{"formula": "CsMgBeF5", "sg": "P1", "xc": "DFT-PBEsol", "volume [Å³ per atom]": 18.3}
{"formula": "HfPtPdZn", "sg": "I-4m2", "xc": "PET-OMat-S (machine-learned potential)", "energy of formation [eV per atom]": -0.82}
{"formula": "Ag2AlBSe4", "sg": "I-4", "xc": "DFT-PBEsol", "volume [Å³ per atom]": 21.3}
{"formula": "Ti2AuAg3", "sg": "P4mm", "xc": "DFT-r2SCAN", "net moment [μB per atom]": 0.22}
{"formula": "Ca3GaN", "sg": "Pm-3m", "xc": "DFT-PBEsol", "Drude plasma energy (mean over directions) [eV]": 3.400, "resistivity times mean free path, ρλ (mean over directions) [10⁻¹⁶ Ω m²]": 16.93, "Poisson's ratio (Hill average)": 0.213, "longitudinal speed of sound in a polycrystal [km/s]": 5.907, "transverse speed of sound in a polycrystal [km/s]": 3.568, "elastic Debye temperature [K]": 417.3}
{"formula": "Cs2AlCl5", "sg": "I4mm", "xc": "DFT-r2SCAN", "density [g/cm³]": 2.831, "mean distance to the nearest neighbour [Å]": 2.588, "lattice constant a [Å]": 7.538, "lattice constant c [Å]": 9.703, "mean distance from the Al site to its 5 nearest neighbours [Å]": 2.268}
{"formula": "Sc6InN7", "sg": "R-3", "xc": "DFT-PBEsol", "volume [Å³ per atom]": 11.3}
{"formula": "Zr4Au3In", "sg": "P4/mmm", "xc": "DFT-r2SCAN", "density of states within about 0.2 eV of the Fermi level [states/eV per atom]": 0.964}
{"formula": "MnIr", "sg": "Pmma", "xc": "DFT-HSE06", "remark": "not the ground state; doubtful; without LO-TO splitting", "top optical phonon [cm⁻¹]": 276}
{"formula": "ZrTaGa", "sg": "Imma", "xc": "DFT-r2SCAN", "density [g/cm³]": 10.08, "mean distance to the nearest neighbour [Å]": 2.822, "lattice constant a [Å]": 5.283, "lattice constant b [Å]": 5.446, "lattice constant c [Å]": 7.829, "mean distance from the Ga site to its 6 nearest neighbours [Å]": 2.725}
{"formula": "AgAuSrSnCl6", "sg": "R3", "xc": "DFT-r2SCAN", "volume [Å³ per atom]": 29.1}
{"formula": "InPOTeSe2", "sg": "P1", "xc": "DFT-HSE06", "bulk modulus [GPa]": 16}
{"formula": "BaZrN2", "sg": "P4/nmm", "xc": "DFT-r2SCAN", "density [g/cm³]": 5.829, "mean distance to the nearest neighbour [Å]": 2.237, "lattice constant a [Å]": 4.171, "lattice constant c [Å]": 8.404, "mean distance from the Zr site to its 5 nearest neighbours [Å]": 2.168, "lab value": "a = 4.161, c = 8.392 Å (powder, diffraction)"}
{"formula": "TaW2Nb2", "sg": "I4/mmm", "xc": "MACE-MPA-0 (machine-learned potential)", "energy of formation [eV per atom]": -0.08}
{"formula": "GeBi2Te4", "sg": "R-3m", "case": "uniaxial strain ε = +1.5% along [1-100]", "xc": "DFT (LDA)", "energy relative to the unstrained cell [meV/atom]": 1.343, "uniaxial stress, positive in tension [GPa]": 0.924}
{"formula": "MgScCu", "sg": "I4mm", "xc": "PET-OMat-S (machine-learned potential)", "shear modulus (Hill average) [GPa]": 31.52, "Young's modulus (Hill average) [GPa]": 80.11, "elastic constant C11 [GPa]": 93.43, "elastic constant C12 [GPa]": 34.55, "elastic constant C13 [GPa]": 47.37, "elastic constant C33 [GPa]": 78.58}
{"formula": "NbNiB", "sg": "P-62m", "xc": "DFT-PBEsol", "bulk modulus [GPa]": 273}
{"formula": "GaAlN2", "sg": "Pmc21", "case": "-3% biaxial strain in the (001) plane", "xc": "DD-RSH-CAM", "calculated smallest direct gap [eV]": 5.181}
{"formula": "ordered In0.2Ga0.8Sb", "sg": "I-4m2", "xc": "DFT-r2SCAN", "remark": "doubtful: the gap is so narrow that the bands may be inverted", "mean electron mass [electron masses]": 0.02}
{"formula": "Nb2O5", "sg": "C2/m", "case": "+1.6% uniaxial strain along [100]", "xc": "DFT-PBEsol", "volume [Å³ per atom]": 17.9, "lab value": "unstrained Nb2O5 (C2/m): volume 14.64 Å³/atom (diffraction)"}
{"formula": "Y2Na2S2TeSe", "sg": "Amm2", "xc": "MACE-MPA-0 (machine-learned potential)", "energy of formation [eV per atom]": -1.60}
{"formula": "SrO2", "sg": "Cmcm", "case": "-3% uniaxial strain along [100]", "xc": "DFT-PBEsol", "lowest optical phonon at the zone centre (negative if imaginary) [cm⁻¹]": 95.24, "mean electronic relative permittivity": 2.876, "long-wavelength refractive index (mean over directions)": 1.696}
{"formula": "CdAgPt2In2", "sg": "P-4m2", "xc": "PET-OMAD-S (machine-learned potential)", "volume [Å³ per atom]": 20.9}
{"formula": "SrCaMgAsP", "sg": "Cmc21", "xc": "DFT-HSE06", "energy of formation [eV per atom]": -1.21}
{"formula": "FeRuCuAl3", "sg": "I4/mmm", "xc": "BEEF-vdW", "calculated band gap [eV]": 0.00}
{"formula": "MoMn2Al", "sg": "Fm-3m", "xc": "AM05", "remark": "without LO-TO splitting", "top optical phonon [cm⁻¹]": 368}
{"formula": "Sn5Si7", "sg": "Cm", "case": "pressure: 3 GPa", "xc": "DFT-PBEsol", "calculated band gap [eV]": 0.00}
{"formula": "CdHgZnS3", "sg": "Imm2", "xc": "TASK", "mean electron mass [electron masses]": 0.19}
{"formula": "Hg2SbI2", "sg": "P-1", "xc": "DD-PBE0", "calculated band gap [eV]": 1.84}
{"formula": "RbKLiTiOF5", "sg": "Imm2", "xc": "DFT-HSE06", "volume [Å³ per atom]": 13.8}
{"formula": "CoFe2Cu2", "sg": "P2/m", "xc": "PET-OMat-S (machine-learned potential)", "elastic Debye temperature [K]": 399.9}
{"formula": "Ca4Pt2FeNiN2", "sg": "I4/mmm", "case": "-1.6% (001) biaxial strain", "xc": "MACE-MPA-0 (machine-learned potential)", "volume [Å³ per atom]": 17.1}